Simulation summary

Compound & Space group & System & measured & Theory & Remark & Top optical phonon [cm⁻¹] \\
\hline
nickel germanide & P4/nmm & in the NiSi lattice & - & SevenNet-l3i5 (machine-learned potential) & without LO-TO splitting & 343 \\
Sc2O2BrI & P4mm & - & - & PET-OMat-S+D3(BJ) (machine-learned potential) & without LO-TO splitting & 561 \\
ordered Hf0.5Zr0.5Se1.5Te0.5 & P3m1 & uniaxial strain ∥ [1-100]: -0.75% & - & r²SCAN+D3(BJ) & without LO-TO splitting & 254 \\
bismuth sulfide iodide & P3m1 & - & BiSI (orthorhombic paraelectric, Pnma): highest zone-centre phonon = 285 cm⁻¹ (film, Raman) & r²SCAN+D3(BJ) & without LO-TO splitting & 240 \\
BaIrRhO6 & P312 & uniaxial strain ∥ [0001]: -0.5% & - & GGA-PBEsol & without LO-TO splitting & 681 \\
In2GaAl3Sb6 & P-4m2 & - & - & r2SCAN meta-GGA & without LO-TO splitting & 325 \\
chromium tetraboride & Immm & - & - & HSE06 hybrid DFT & without LO-TO splitting & 1001 \\
TiMo & Imma & - & - & r2SCAN meta-GGA & without LO-TO splitting & 269 \\
In4NPAs2 & P-4m2 & - & - & PET-OMAD-S (machine-learned potential) & without LO-TO splitting & 392 \\
MgAu2O4 & I41/a & - & - & GGA-PBEsol & without LO-TO splitting & 623 \\
CsScS2 & P63/mmc & at 3 GPa & - & GGA-PBEsol & without LO-TO splitting & 375 \\
hafnium germanate & Cmmm & +1% isotropic strain within the (001) plane & - & GGA-PBEsol & without LO-TO splitting & 778 \\
KAuSe & Cmcm & - & - & GGA-PBEsol & without LO-TO splitting & 237 \\
Zn2SnTe2Se2 & P2 & at 6 gigapascals & - & PET-OMat-S (machine-learned potential) & without LO-TO splitting & 228 \\
Ba2CaO3 & C2/c & +3.6% shear strain between [001] and [010] & - & r²SCAN+D4 & without LO-TO splitting & 574 \\
Sr2RuGa & R3m & +1.5% isotropic strain within the (0001) plane & - & GGA-PBEsol & without LO-TO splitting & 229 \\
RbCO3 & R-3c & -1.2% isotropic strain within the (11-20) plane & - & r2SCAN meta-GGA & doubtful: the result may have an error that comes from the set-up or the analysis; without LO-TO splitting & 1443 \\
Rb4BiAsSb4 & Fmm2 & - & - & r2SCAN meta-GGA & without LO-TO splitting & 229 \\
zinc telluride & R3m & - & ZnTe (F-43m): highest zone-centre phonon = 176.8 cm⁻¹ (inelastic neutron scattering at room temperature) & r2SCAN meta-GGA & without LO-TO splitting & 200 \\
GaPSiS & P3m1 & - & - & PBEsol+D3(BJ) & without LO-TO splitting & 496 \\
NbAl2 & P6/mmm & - & - & GGA-PBEsol & without LO-TO splitting & 390 \\
CaYSn2 & P4/mmm & - & - & GGA-PBEsol & without LO-TO splitting & 203 \\
Mg2Pd3Sb & P-3m1 & +2.4% biaxial strain in the (0001) plane, other dimensions held & - & HSE06 hybrid DFT & without LO-TO splitting & 243 \\
GaB4P5 & R3m & - & - & PET-OMat-S (machine-learned potential) & without LO-TO splitting & 781 \\
CdHfN2 & R-3m & - & - & GGA-PBEsol & without LO-TO splitting & 597 \\
zinc blende indium(III) phosphide & - & strained +5.4% in shear between [001] and [110] & unstrained InP (zinc blende, F-43m): highest zone-centre phonon = 305 cm⁻¹ (single crystal, 300 K, Raman scattering) & HSE06 hybrid DFT & without LO-TO splitting & 305 \\
WPtRu & P4/nmm & - & - & r2SCAN meta-GGA & without LO-TO splitting & 282 \\
MoP & P63/mmc & - & MoP (P-6m2): highest zone-centre phonon = 409 cm⁻¹ (single crystal, Raman at room temperature) & GGA-PBEsol & without LO-TO splitting & 461 \\
Cs5AgI4 & I4/mmm & - & - & r²SCAN+D4 & without LO-TO splitting & 73 \\
Sr2AuO2F & R-3m & - & - & GGA-PBEsol & without LO-TO splitting & 603 \\
Cd4SSeTe2 & R3m & -0.5% biaxial strain in the (0001) plane & - & PET-MAD-S 1.6 (machine-learned potential) & without LO-TO splitting & 265 \\
ScAuO2 & P63/mmc & -0.5% biaxial strain in the (0001) plane & - & GGA-PBEsol & without LO-TO splitting & 694 \\